Calculated properties

Crystal  Space group  System  Theory  Remark  Result  experimental value
Sb₂Se₃  Pnma  2D sheet, layer count 1  HSE06@PBE  -  E_vac − E_VBM 5.4 eV  Sb2Se3 (orthorhombic, Pbnm setting, Pnma): ionisation energy = 5.13 eV ((100) face, XPS valence band edge and secondary electron cut-off)
ordered Ga₀.₅Al₀.₅Sb₀.₅As₀.₅  R3m  Se dopant on a Sb site (Se(Sb)), 1 out of 7  GGA-PBEsol  -  theoretical largest spacing between adjacent energy levels near the Fermi level 0.593 eV; theoretical energy separation between the highest filled and lowest empty states 0.000 eV  -
InGaAl2P4  P3m1  (11-20) surface, 5.9 Å film  GGA-PBE  -  electron affinity χ 4.4 eV  -
ordered MoS₀.₅Se₁.₅  P3m1  P dopant on a S site (P(S)), 1 out of 4  MACE-MPA-0+D3(BJ) (machine-learned potential)  -  ΔE_sub 1.6 eV  -
Mo3S4SeTe  Cm  neutral Te interstitial, 27-atom cell  r2SCAN+D3(BJ)  -  maximum atomic displacement in the host lattice 1.612 Å  -
SnSi₅ (112̄0)  P3m1  slab thickness 7.9 Å, H-passivated  GGA-PBEsol  -  E_vac − E_VBM 4.7 eV  -
CdAs  Pbca  (010) surface, 3.9 Å film  GGA-PBEsol  -  ⟨d_NN⟩ 2.563 Å; distance between the top and bottom atomic planes of the slab 2.029 Å; smallest interatomic separation 2.539 Å  -
InGa₂Al₃As₆ (010)  Cm  18.3 Å thick layer  HSE06@PBE  -  theoretical bandgap 1.5 eV  -
Al3In3Ga2N8  Cm  -  PET-OMAD-S (machine-learned potential)  -  enthalpy of formation -0.6 eV atom⁻¹  -
TiP (112̄0)  P6₃/mmc  6.9 Å thick layer  GGA-PBEsol  -  ⟨d_NN⟩ 2.367 Å; distance between the top and bottom atomic planes of the slab 5.656 Å; smallest interatomic separation 2.319 Å  -
KNa₂BN₂  I4/mmm  Pb dopant on a Na site (Pb(Na)), 1 out of 10  GGA-PBEsol  -  total spin magnetic moment of the cell 0.924 Bohr magnetons; highest spin magnetic moment among all atomic sites 0.184 Bohr magnetons  -
Na2Li  Cmcm  -  GGA-PBEsol  -  mean bond length at the Li site for 12-fold coordination 3.497 Å  -
Ga2TeS  -  sheet  HSE06@PBE  doubtful  E_vac − E_VBM 5.9 eV  -
SnSSe  P63mc  under +1.6% of biaxial strain in the (0001) plane (on the ordered crystal's own axes)  PBE+D3(BJ)  -  lattice constant a 3.814 Å; c lattice constant 11.60 Å  -
Sn₂ZrPtS₄Se₄  -  neutral Sn-site vacancy (V(Sn)) in a sheet, 36-atom host supercell  GGA-PBEsol  -  E_vac − E_VBM 5.8 eV  -
Sn₂Si₅Ge₇  Cm  -  r²SCAN  -  lattice constant a 6.984 Å; cell length b 12.09 Å; c lattice constant 23.27 Å  -